KBr<sub>2</sub> in No. 12, +4.5% biaxial strain in the (100) plane by HSE06 (remark: without LO-TO splitting) => maximum zone-center phonon frequency (no LO-TO splitting) 197 1/cm
IrGaS in No. 31 by PBEsol (remark: without LO-TO splitting) => maximum zone-center phonon frequency (no LO-TO splitting) 427 1/cm
AgAl<sub>7</sub> in No. 65 by HSE06 (remark: without LO-TO splitting) => maximum zone-center phonon frequency (no LO-TO splitting) 315 1/cm
WMoSiGe3 in Cm, -1% uniaxial strain along [100] by PBEsol (remark: without LO-TO splitting) => maximum zone-center phonon frequency (no LO-TO splitting) 355 1/cm
Ag<sub>2</sub>InGaO<sub>4</sub> in No. 187 by PET-MAD-S 1.6 (machine-learned potential) (remark: without LO-TO splitting) => maximum zone-center phonon frequency (no LO-TO splitting) 657 1/cm
2H-germanium, -1.2% biaxial strain in the (11-20) plane by PBEsol (remark: without LO-TO splitting) => maximum zone-center phonon frequency (no LO-TO splitting) 294 1/cm; vs measured: unstrained Ge (4-layer polytype, P63/mmc): highest zone-centre phonon 299 cm⁻¹ (powder, Raman)
Be<sub>4</sub>ZrTi in No. 71, -1% biaxial strain in the (001) plane by PBEsol (remark: without LO-TO splitting) => maximum zone-center phonon frequency (no LO-TO splitting) 633 1/cm
Al<sub>4</sub>N<sub>3</sub>P in No. 6 by r2SCAN (remark: without LO-TO splitting) => maximum zone-center phonon frequency (no LO-TO splitting) 730 1/cm
Sb<sub>3</sub>GaN<sub>2</sub>As<sub>2</sub> in No. 35, on the lattice of In3GaN2As2 by r2SCAN (remark: without LO-TO splitting) => maximum zone-center phonon frequency (no LO-TO splitting) 625 1/cm
CsRbHCl in No. 160, -0.8% biaxial strain in the (0001) plane by LC-ωPBE (remark: without LO-TO splitting) => maximum zone-center phonon frequency (no LO-TO splitting) 567 1/cm
CuIn4AlTe8 in P-42m by HSEsol (remark: without LO-TO splitting) => maximum zone-center phonon frequency (no LO-TO splitting) 323 1/cm
uzonite (tetraarsenic pentasulfide), at 1 GPa by rVV10 (remark: without LO-TO splitting) => maximum zone-center phonon frequency (no LO-TO splitting) 352 1/cm
barium aluminate in No. 182 by HSE06 (remark: without LO-TO splitting) => maximum zone-center phonon frequency (no LO-TO splitting) 974 1/cm
Cd3In2GaP3Se3 in Cm, -0.8% biaxial strain in the (010) plane by HSE06 (remark: without LO-TO splitting) => maximum zone-center phonon frequency (no LO-TO splitting) 351 1/cm
V<sub>6</sub>AlZn in No. 38 by PBEsol (remark: without LO-TO splitting) => maximum zone-center phonon frequency (no LO-TO splitting) 414 1/cm
Mn<sub>4</sub>S<sub>3</sub>Se in No. 8 by PBEsol (remark: not the ground state; without LO-TO splitting) => maximum zone-center phonon frequency (no LO-TO splitting) 303 1/cm
Cu2As in Fm-3m, on the lattice of Rh2As by MACE-MPA-0 (machine-learned potential) (remark: without LO-TO splitting) => maximum zone-center phonon frequency (no LO-TO splitting) 178 1/cm
Ca4TeSeF4 in Cmmm by r2SCAN (remark: without LO-TO splitting) => maximum zone-center phonon frequency (no LO-TO splitting) 374 1/cm
Hf<sub>3</sub>V<sub>2</sub>CN<sub>4</sub> in No. 156 by PET-OMat-S (machine-learned potential) (remark: without LO-TO splitting) => maximum zone-center phonon frequency (no LO-TO splitting) 668 1/cm
wurtzite aluminum nitride in No. 186, -0.75% biaxial strain in the (11-20) plane by r2SCAN (remark: without LO-TO splitting) => maximum zone-center phonon frequency (no LO-TO splitting) 749 1/cm; vs measured: AlN (F-43m): highest zone-centre phonon 646 cm⁻¹ (film, infrared spectroscopic ellipsometry)
rock-salt indium nitride in No. 225 by GFN1-xTB (tight binding) (remark: without LO-TO splitting) => maximum zone-center phonon frequency (no LO-TO splitting) 257 1/cm; vs measured: InN (F-43m): highest zone-centre phonon 457 cm⁻¹ (film, Raman scattering)
ScCo<sub>2</sub>Sn in No. 225, +3% biaxial strain in the (001) plane, other dimensions held by HSE06 (remark: doubtful; without LO-TO splitting) => maximum zone-center phonon frequency (no LO-TO splitting) 244 1/cm
TiVTa6 in P4/mmm by PET-MAD-S 1.6 (machine-learned potential) (remark: without LO-TO splitting) => maximum zone-center phonon frequency (no LO-TO splitting) 234 1/cm
Al<sub>4</sub>P<sub>3</sub>As in No. 160, -0.5% biaxial strain in the (0001) plane by r2SCAN (remark: without LO-TO splitting) => maximum zone-center phonon frequency (no LO-TO splitting) 469 1/cm